{"compound": "Ga3As2Sb", "space_group": "C222, No. 21", "method": "optB88-vdW", "remark": "doubtful: it includes the strain energy of another functional's geometry", "formation energy per atom [eV per atom]": -0.25}
{"compound": "In2GaAlO6", "space_group": "Cm", "system": "+1.2% uniaxial strain along [100]", "method": "PBE", "cell volume per atom [Å³ per atom]": 12.1}
{"compound": "B1 YTe", "method": "LAK", "density of states N(E) averaged over approximately EF ± 0.2 eV [states/eV per atom]": 0.587, "Fermi velocity averaged over the Fermi surface [10⁵ m/s]": 7.910}
{"compound": "InGaY2N4", "space_group": "P-42m", "method": "HSE06", "calculated electronic band gap [eV]": 1.60}
{"compound": "La2Sc2Si3 (lanthanum scandium silicide)", "space_group": "P-6m2, No. 187", "method": "PET-OMAD-S (machine-learned potential)", "remark": "without LO-TO splitting", "ω_max(Γ) [cm-1]": 359}
{"compound": "ordered WSe0.25S1.75", "space_group": "Cm, No. 8", "system": "-3.6% biaxial strain in the (100) plane", "method": "PBE+D3(BJ)", "length of lattice vector a [Å]": 25.33, "b [Å]": 3.054, "lattice constant c [Å]": 5.287, "ρ_calc [g/cc]": 8.627, "mean nearest-neighbour distance [Å]": 2.397, "shortest W–neighbor distance in the first coordination shell [Å]": 2.383}
{"compound": "Ge2Si", "space_group": "I-4m2, No. 119", "system": "-1% biaxial strain in the (001) plane", "method": "GFN1-xTB (tight binding)", "lowest optical phonon frequency at Γ (imaginary shown as negative) [cm-1]": 67.63}
{"compound": "Ga4As3Bi", "space_group": "P-4m2", "method": "SevenNet-l3i5 (machine-learned potential)", "formation energy per atom [eV per atom]": -0.22}
{"compound": "ordered Mg0.5Zn0.5O", "space_group": "Pm, No. 6", "system": "+0.5% biaxial strain in the (001) plane", "method": "PBE", "length of lattice vector a [Å]": 5.285, "b [Å]": 3.055, "lattice constant c [Å]": 7.405, "ρ_calc [g/cc]": 5.069, "mean nearest-neighbour distance [Å]": 2.135, "shortest O–neighbor distance in the first coordination shell [Å]": 2.115}
{"compound": "Ti2ZrSe6 (titanium zirconium selenide)", "system": "2D form", "method": "r2SCAN", "remark": "doubtful: it includes the strain energy of another functional's geometry", "formation energy per atom [eV per atom]": -1.34}
{"compound": "wurtzite BP", "space_group": "P63mc, No. 186", "method": "PBE+D3(BJ)", "calculated minimum direct band gap [eV]": 2.798, "experiment": "BP (F-43m): smallest direct gap = 4.25 eV (film, photo- and electroreflectance)"}
{"compound": "Al6P5As", "space_group": "Cm, No. 8", "method": "HSE06@PBE", "calculated minimum direct band gap [eV]": 1.288}